HfZrMo2Ge2 in I4mm by mBEEF -> density of states within about 0.2 eV of the Fermi energy 0.490 states/eV per atom
C3Hf2NTa2 in Pmmm by PET-OMAD-S (machine-learned potential) -> bulk modulus 266 GPa
CaInN in P4/nmm, at the lattice parameters of SrInN by GGA-PBEsol -> lowest zone-centre optic mode frequency (negative when imaginary) 80.30 1/cm
RhRu2 in P-6m2 by GGA-PBEsol (remark: without LO-TO splitting) -> maximum zone-center phonon frequency (no LO-TO splitting) 270 1/cm
rhombohedral barium titanate in R3m, under biaxial strain of +0.8% in the (0001) plane by HSE06+BSE -> Eb (lowest direct exciton) 0.559 eV, E_opt (first bright exciton) 3.932 eV, refractive index n at 589 nm with electron-hole interaction 2.379; vs lab value: unstrained BaTiO3 (perovskite, P4mm): refractive index 2.4
NaLi2AgI4 in I-42m by GGA-PBEsol -> orientationally averaged effective hole mass (harmonic average) 0.983 m_e, shear modulus (VRH average) 3.54 GPa, modulus of elasticity (Hill average) 9.92 GPa, second-order elastic constant C11 20.31 GPa, second-order elastic constant C12 14.92 GPa
CeNI in P4/nmm by rVV10 -> formation energy -1.79 eV/atom
Ag4Se3S in Pm by r²SCAN (remark: doubtful: the cell and its end members may not have kept one structure) -> energy relative to the composition-weighted average of AgSe and AgS in their C2/m forms 3.451 meV atom⁻¹
Rb2NaZrOF5 in I4mm by r²SCAN (remark: doubtful) -> orientationally averaged effective hole mass (harmonic average) 3.915 m_e
S6SnZr2 in C2/m by mBEEF -> effective mass of electrons 0.64 m_e
BeSe6Zn5 in P3m1 by GGA-PBEsol -> effective mass of electrons 0.12 m_e
V in Im-3m by rSCAN -> average volume per atom 13.2 A^3/atom; vs lab value: volume 13.86 Å³/atom (diffraction)
Mg5SSe4 in Immm by GGA-PBEsol -> average volume per atom 19.6 A^3/atom
As4BaPb4Sr in P2/m by vdW-DF3-opt1 (remark: without LO-TO splitting) -> maximum zone-center phonon frequency (no LO-TO splitting) 175 1/cm
Al2Ba3Zn in P4/mmm by PET-OMAD-S (machine-learned potential) -> lowest zone-centre optic mode frequency (negative when imaginary) 51.45 1/cm
Ir5Ta3 in Amm2, external pressure of 12 GPa by DFT-LDA -> average volume per atom 14.5 A^3/atom
Pd8Te in I4/mmm, +2% uniaxial strain along [001] by vdW-DF2 -> density of states within about 0.2 eV of the Fermi energy 1.012 states/eV per atom
beta-NaFeO2-type magnesium silicon nitride by r²SCAN -> cell parameter a 5.272 Å, unit-cell edge length b 6.453 Å, length of lattice vector c 4.985 Å, ρ 3.149 g/cm3, avg. NN distance rNN 1.822 Å; vs lab value: a = 5.271, b = 6.469, c = 4.984 Å (10 K, time-of-flight neutron powder diffraction, on the paper's own axes), density 3140 kg/m³ (ceramic, 300 K)
wurtzite silicon carbide, +3% shear deformation between [1-100] and [0001] by HSE -> calculated direct gap Eg,dir 5.117 eV; vs lab value: unstrained SiC (cubic, F-43m): smallest direct gap 6.0 eV (300 K)
AsIn4N2P in I-4, under biaxial strain of -1.5% in the (001) plane by HSEsol -> calculated direct gap Eg,dir 0.534 eV, strain energy per atom 3.268 meV atom⁻¹, average of the two in-plane principal stresses (tension taken as positive) -1.778 GPa
S2Se4Sn3 in Cm, under biaxial strain of +1.5% in the (001) plane by PET-OMat-S+D3(BJ) (machine-learned potential) (remark: without LO-TO splitting) -> maximum zone-center phonon frequency (no LO-TO splitting) 290 1/cm
Co3Zn in P4/mmm by SCAN -> density of states within about 0.2 eV of the Fermi energy 0.492 states/eV per atom, mean Fermi speed 4.645 10⁵ m/s, DOS spin polarization near EF -47.18 %, maximum spin magnetic moment on a single atom 1.864 μ_B
MgSe2Zn in R3m, under biaxial strain of -1.5% in the (0001) plane by GLLB-SC -> calculated bandgap 3.01 eV
IrLaNi in Imma by GGA-PBEsol -> average volume per atom 17.1 A^3/atom
MgPbSe2 in P-3m1 by GGA-PBEsol (remark: without LO-TO splitting) -> maximum zone-center phonon frequency (no LO-TO splitting) 246 1/cm
GaIrRhSc in F-43m by GGA-PBEsol -> second-order elastic constant C44 101.8 GPa, polycrystalline Poisson's ratio ν (Hill average) 0.317, aggregate compressional wave velocity VP 5.165 km s⁻¹, polycrystalline transverse sound velocity 2.676 km s⁻¹, ΘD (elastic) 364.3 K
GeLa2Ru2Si in P4mm by r²SCAN -> lowest zone-centre optic mode frequency (negative when imaginary) 94.27 1/cm
Cd5Te6Zn in P31m by r²SCAN -> ρ 5.660 g/cm3, avg. NN distance rNN 2.760 Å, cell parameter a 7.926 Å, length of lattice vector c 7.512 Å, mean nearest-neighbour (NN) distance of zinc for a coordination number of 4 2.664 Å, mean nearest-neighbour (NN) distance of cadmium for a coordination number of 4 2.838 Å
CdHgTe2 in P3m1 by GGA-PBEsol -> calculated bandgap 0.00 eV
Au2Cs2Te4Th in C2/m by r²SCAN -> bulk modulus 19 GPa
Eu2BiSb2 in Immm by HSE -> calculated bandgap 0.00 eV
C2NbSiTi2 in P63mc by HSE (remark: doubtful: it includes the strain energy of another functional's geometry) -> formation energy -0.89 eV/atom